monoclinic C6H15N3O7 in P2_1 | r2SCAN+rVV10 shifted to the HSE06 gap | refractive index at 589 nm (at 8° from a) 1.51 | refractive index at 589 nm (along b) 1.62 | refractive index at 589 nm (nearly perpendicular to the ab plane) 1.62
tetragonal NaInGeTe4 in I-4 | r2SCAN+rVV10 shifted to the HSE06 gap | refractive index at 589 nm (across c) 3.39 | refractive index at 589 nm (along c) 3.23
orthorhombic CsPbBr3 | r2SCAN+rVV10 shifted to the HSE06 gap | refractive index at 589 nm (along a) 2.18 | refractive index at 589 nm (along b) 2.21 | refractive index at 589 nm (along c) 2.15
orthorhombic Cs3PaTe4 in Cmmm | r2SCAN+rVV10 shifted to the HSE06 gap | refractive index at 589 nm (along a) 2.59 | refractive index at 589 nm (along b) 2.98 | refractive index at 589 nm (along c) 2.69
orthorhombic BaAg2SiTe2Se2 in Fmm2 | r2SCAN+rVV10 shifted to the HSE06 gap | refractive index at 589 nm (along a) 3.06 | refractive index at 589 nm (along b) 3.23 | refractive index at 589 nm (along c) 2.84
Tl3Sr2PaSe6 in C2/m | r2SCAN+rVV10 shifted to the HSE06 gap | refractive index at 589 nm (along a) 2.72 | refractive index at 589 nm (along b) 2.73 | refractive index at 589 nm (perpendicular to the ab plane) 2.89
rhombohedral NaTl4In3Br8 in R-3m | r2SCAN+rVV10 shifted to the HSE06 gap | refractive index at 589 nm (across c) 2.55 | refractive index at 589 nm (along c) 2.54
NaLiNpF6 in P-31c | r2SCAN shifted to the HSE06 gap | refractive index at 589 nm (across c) 1.50 | refractive index at 589 nm (along c) 1.46
monoclinic NaTl2SbCl6 in P2_1/c | r2SCAN+rVV10 shifted to the HSE06 gap | refractive index at 589 nm (at 22° from a) 2.11 | refractive index at 589 nm (at 55° from c) 2.12 | refractive index at 589 nm (along b) 2.13
monoclinic HgNp2Cl6 in C2/m | r2SCAN+rVV10 shifted to the HSE06 gap | refractive index at 589 nm (nearly perpendicular to the ab plane) 1.85 | refractive index at 589 nm (along b) 1.86 | refractive index at 589 nm (at 4° from a) 1.90
trigonal PaGeMoO6 in P-31c | r2SCAN+U shifted to the HSE06 gap | refractive index at 589 nm (across c) 2.29 | refractive index at 589 nm (along c) 2.15
orthorhombic FeBO3 in Pnma | r2SCAN+U shifted to the HSE06 gap | refractive index at 589 nm (along a) 2.13 | refractive index at 589 nm (along b) 2.15 | refractive index at 589 nm (along c) 2.11 [experiment: FeBO3 (R-3c): refractive index = 2.101 (single crystal, at 1150 nm, in the basal plane, spectroscopic ellipsometry), refractive index = 2.022 (single crystal, at 1150 nm, along c, spectroscopic ellipsometry)]
SrWN3 in P1 | r2SCAN shifted to the HSE06 gap | refractive index at 589 nm (at 33° from c) 2.63 | refractive index at 589 nm (at 43° from a) 3.11 | refractive index at 589 nm (at 49° from a) 3.28
triclinic C6H10Cl2N2 in P-1 | r2SCAN+rVV10 shifted to the HSE06 gap | refractive index at 589 nm (at 28° from a) 1.63 | refractive index at 589 nm (nearly perpendicular to the ac plane) 1.84 | refractive index at 589 nm (at 7° from c) 1.88
orthorhombic B2O3 in P2_12_12_1 | r2SCAN shifted to the HSE06 gap | refractive index at 589 nm (along a) 1.70 | refractive index at 589 nm (along b) 1.70 | refractive index at 589 nm (along c) 1.71 [experiment: B2O3 (phase not stated): refractive index = 1.648 (at 589 nm, in the basal plane), refractive index = 1.615 (at 589 nm, along c)]
rhombohedral Na2AmAtO6 in R-3 | r2SCAN shifted to the HSE06 gap | refractive index at 589 nm (across c) 3.46 | refractive index at 589 nm (along c) 4.06
orthorhombic CsErZnSe3 in Cmcm | r2SCAN+rVV10 shifted to the HSE06 gap | refractive index at 589 nm (along a) 2.46 | refractive index at 589 nm (along b) 2.32 | refractive index at 589 nm (along c) 2.47
monoclinic C8H13N2O5P in Pc | r2SCAN+rVV10 shifted to the HSE06 gap | refractive index at 589 nm (at 17° from a) 1.61 | refractive index at 589 nm (at 41° from c) 1.72 | refractive index at 589 nm (along b) 1.73
C16H18O3 in P21 | r2SCAN+rVV10 shifted to the HSE06 gap | refractive index at 589 nm (at 37° from a) 1.74 | refractive index at 589 nm (along b) 1.76 | refractive index at 589 nm (at 52° from c) 2.19
triclinic Na4CrO4 in P-1 | r2SCAN+U shifted to the HSE06 gap | refractive index at 589 nm (at 52° from b) 1.71 | refractive index at 589 nm (at 40° from a) 1.73 | refractive index at 589 nm (at 38° from c) 1.76
trigonal La2BiH2I in P-3m1 | r2SCAN shifted to the HSE06 gap+SOC | refractive index at 589 nm (across c) 3.16 | refractive index at 589 nm (along c) 3.58
trigonal AlSiPS in P3m1 | r2SCAN+rVV10 shifted to the HSE06 gap | refractive index at 589 nm (across c) 2.94 | refractive index at 589 nm (along c) 2.65
monoclinic CuTi(PO4)2 in P2_1/m | r2SCAN shifted to the HSE06 gap | refractive index at 589 nm (along a) 1.81 | refractive index at 589 nm (at 18° from c) 1.87 | refractive index at 589 nm (at 18° from b) 1.88
K3YPu2S6 in C2/m | r2SCAN+rVV10 shifted to the HSE06 gap | refractive index at 589 nm (perpendicular to the ab plane) 2.07 | refractive index at 589 nm (along a) 2.29 | refractive index at 589 nm (along b) 2.32